Calculated properties

Task: estimate the r2SCAN+rVV10 result for Bi4MgS7 (bismuth magnesium sulfide) in P-3m1.
Answer: strongest infrared line 122 cm⁻¹, strength of the strongest infrared line 3409 km/mol per formula unit, strength per volume of all the infrared lines 30.59 km/mol per Å³, share of the strongest infrared line in the strength of all 37 % and highest vibration at Γ, without the longitudinal shift 308 cm⁻¹

Q: What does r2SCAN+U give for 3R-InCuO2?
A: The strongest infrared line is 377 cm⁻¹, the strength of the strongest infrared line is 1086 km/mol per formula unit, the strength per volume of all the infrared lines is 31.99 km/mol per Å³, the share of the strongest infrared line in the strength of all is 62 % and the highest vibration at Γ, without the longitudinal shift is 665 cm⁻¹.
In the lab, it shows a highest zone-centre phonon of 678 cm⁻¹ (3-layer polytype, powder, Raman).

Q: What does r2SCAN meta-GGA give for KHo2CuO4 (potassium holmium copper oxide) in P-3m1?
A: The strongest infrared line is 273 cm⁻¹, the strength of the strongest infrared line is 3021 km/mol per formula unit, the strength per volume of all the infrared lines is 36.46 km/mol per Å³, the share of the strongest infrared line in the strength of all is 67 % and the highest vibration at Γ, without the longitudinal shift is 703 cm⁻¹.

Q: What does r2SCAN meta-GGA give for MgLi6Cl8 Suzuki phase?
A: The strongest infrared line is 186 cm⁻¹, the strength of the strongest infrared line is 2856 km/mol per formula unit, the strength per volume of all the infrared lines is 17.85 km/mol per Å³, the share of the strongest infrared line in the strength of all is 59 % and the highest vibration at Γ, without the longitudinal shift is 399 cm⁻¹.

Q: What does r2SCAN meta-GGA give for RuS2 (ruthenium sulfide) in Pnnm (remark: with a line 86% as strong at 334 cm⁻¹)?
A: The strongest infrared line is 368 cm⁻¹.

Task: estimate the r2SCAN meta-GGA result for MgAg2GeS4 in I-42m.
Answer: strongest infrared line 359 cm⁻¹, strength of the strongest infrared line 755 km/mol per formula unit, strength per volume of all the infrared lines 12.42 km/mol per Å³, share of the strongest infrared line in the strength of all 34 % and highest vibration at Γ, without the longitudinal shift 370 cm⁻¹

Q: What does r2SCAN+rVV10 give for InAsS in Pnma?
A: The strongest infrared line is 266 cm⁻¹, the strength of the strongest infrared line is 310 km/mol per formula unit, the strength per volume of all the infrared lines is 10.78 km/mol per Å³, the share of the strongest infrared line in the strength of all is 39 % and the highest vibration at Γ, without the longitudinal shift is 307 cm⁻¹.

Q: What does r2SCAN meta-GGA give for beta-TiAl2O5?
A: The strongest infrared line is 578 cm⁻¹, the strength of the strongest infrared line is 2299 km/mol per formula unit, the strength per volume of all the infrared lines is 106.65 km/mol per Å³, the share of the strongest infrared line in the strength of all is 27 % and the highest vibration at Γ, without the longitudinal shift is 896 cm⁻¹.

Task: estimate the r2SCAN meta-GGA result for Ga2MgGeP4 in I-42m (remark: with a line 87% as strong at 342 cm⁻¹).
Answer: strongest infrared line 384 cm⁻¹